NbMo (Pm-3m), 1 + 1 superlattice; vdW-DF2; DOS within ~0.4 eV of E_F 0.756 states/eV per atom
zinc blende indium(III) phosphide, under uniaxial strain of +1.2% in the [110] direction; GFN1-xTB (tight binding); energy relative to the unstrained structure 0.849 meV per atom; uniaxial stress (tension positive) 0.857 GPa
AlTiCN (R3m); LDA (VWN); DOS within ~0.2 eV of E_F 0.069 states/eV per atom
In2SeS (R3m); PET-OMAD-S+D3(BJ) (machine-learned potential); compression modulus 35 GPa
yttrium aluminum nitride YAlN2 (P3m1); PBEsol (remark: without LO-TO splitting); highest-frequency Γ mode without LO–TO splitting 707 cm⁻¹
HfIr3 (Pm-3m); PBEsol; bulk resistivity at room temperature 11.0 μΩ·cm
InTe (Fm-3m); r2SCAN; e-ph coupling constant 0.806; electron mean free path λ (300 K) 5.168 nm [experiment: electron–phonon coupling constant = 0.78 (polycrystal, by McMillan's formula, McMillan equation from Tc and calorimetric Debye temperature)]
tantalum titanium carbide Ta3TiC2 (P3m1); PET-OMat-S (machine-learned potential) (remark: doubtful: the cell is unstable against strain in DFT); single-crystal elastic constant C44 71.13 GPa; isotropic Poisson ratio (VRH) 0.295; isotropic aggregate V_P 5.237 km/s; polycrystalline shear wave velocity 2.824 km/s; Debye temperature (elastic) 391.7 K
lithium antimonide (Li3Sb) (Fm-3m), uniaxial strain ∥ [110]: +1.6%, transverse dimensions constant; PBE; harmonic mean of the directional hole effective masses 0.274 mₑ
ScAlN2 (P3m1), -1.2% biaxial strain in the (0001) plane; LDA; calculated minimum direct energy gap 3.152 eV
hafnium germanide Hf2Ge (I4/mcm); PBE; average volume per atom 19.6 Å³ per atom
ordered Mg0.5Zn0.5O (P4/mmm), +2.4% biaxial strain in (110), no Poisson relaxation; WC; energy relative to the unstrained structure 12.15 meV per atom; mean biaxial stress (tension positive) 7.884 GPa
Y-Ag compound YAg2 (I4/mmm), constrained to the ScAg2 lattice; PBEsol (remark: without LO-TO splitting); highest-frequency Γ mode without LO–TO splitting 217 cm⁻¹
A15 V3Sn; PBEsol; volumetric mass density 7.659 g/cm^3; average nearest-neighbor distance ⟨d_NN⟩ 2.523 angstrom; a 4.901 angstrom; average Sn-site bond length (12 nearest neighbors) 2.740 angstrom [experiment: a = 4.975 Å (diffraction)]
Nb-Mo compound Nb2Mo3 (R-3m); PET-OMat-S (machine-learned potential); single-crystal elastic constant C44 95.18 GPa; isotropic Poisson ratio (VRH) 0.343; isotropic aggregate V_P 5.862 km/s; polycrystalline shear wave velocity 2.864 km/s; Debye temperature (elastic) 374.7 K [experiment: Nb0.4Mo0.6 (alloy, bcc, Im-3m): Debye temperature = 429 K (calorimetric)]
GaB2N2P (I-4m2), +3.6% biaxial strain in (001), no Poisson relaxation; PBEsol (remark: doubtful); CBM effective mass 0.47 mₑ
rutile stannic oxide; AM05; average volume per atom 12.2 Å³ per atom [experiment: volume = 11.92 Å³/atom (diffraction)]
inverse perovskite lithium barium fluoride, at p = 8 GPa; PET-OMat-S (machine-learned potential); average volume per atom 12.1 Å³ per atom
Pb (Fm-3m); MACE-MPA-0 (machine-learned potential); average volume per atom 31.3 Å³ per atom [experiment: volume = 30.33 Å³/atom (diffraction)]
Ni-Ag-Cu compound NiAgCu2 (I4/mmm); PBE; average volume per atom 13.1 Å³ per atom
alpha-alane (AlH3), ε_biax = +1.5% in the (0001) plane; PBEsol; polycrystalline shear wave velocity 5.422 km/s; Debye temperature (elastic) 869.1 K
fcc calcium (Fm-3m); LDA; DOS within ~0.4 eV of E_F 1.188 states/eV per atom; Voigt–Reuss–Hill shear modulus 7.70 GPa; Hill-averaged Young's modulus 20.35 GPa; single-crystal elastic constant C11 23.78 GPa; single-crystal elastic constant C12 16.65 GPa; single-crystal elastic constant C44 12.80 GPa [experiment: shear modulus = 7.35 GPa, Young's modulus = 20.6 GPa, C11 = 22.8 GPa (single crystal), C12 = 16 GPa (single crystal), C44 = 14 GPa (single crystal)]
matlockite-type BaFI (P4/nmm); PBE; average volume per atom 30.4 Å³ per atom [experiment: volume = 28.74 Å³/atom (diffraction)]
lanthanum indium germanide LaInGe (P63/mmc); PET-OMAD-S (machine-learned potential); compression modulus 59 GPa
ordered Ge0.375Si0.625 (P-4m2); GFN1-xTB (tight binding); average volume per atom 22.8 Å³ per atom
Ti-Ru-Al compound TiRu2Al (Fm-3m), constrained to the TiNi2Al lattice; PBEsol; bulk resistivity at room temperature 15.8 μΩ·cm
wurtzite boron phosphide (P63mc), ε_biax = +1.6% in the (11-20) plane; PBE+rVV10L; harmonic mean of the directional hole effective masses 0.360 mₑ; energy relative to the unstrained structure 7.995 meV per atom; mean biaxial stress (tension positive) 6.736 GPa
wurtzite AlN (P63mc), -0.75% uniaxial strain along [11-20]; PBEsol; Voigt–Reuss–Hill shear modulus 119.6 GPa; Hill-averaged Young's modulus 300.3 GPa; energy relative to the unstrained structure 0.605 meV per atom; uniaxial stress (tension positive) -2.420 GPa; isotropic Poisson ratio (VRH) 0.256 [experiment: unstrained AlN (P63mc): shear modulus = 137 GPa (ceramic, 298 K, hot-pressed), Poisson's ratio = 0.26; unstrained AlN (wurtzite, P63mc): Young's modulus = 300 GPa (ceramic)]
MoRu2Al (Fm-3m); r2SCAN; Debye temperature (elastic) 441.7 K
hafnium tantalum carbide HfTa3C4 (P4/mmm); r2SCAN; average volume per atom 11.4 Å³ per atom
chalcopyrite lithium gallium telluride; LDA; average volume per atom 28.3 Å³ per atom
aluminum tungsten carbide AlWC2 (P-6m2); PBEsol; E_form 0.20 eV atom⁻¹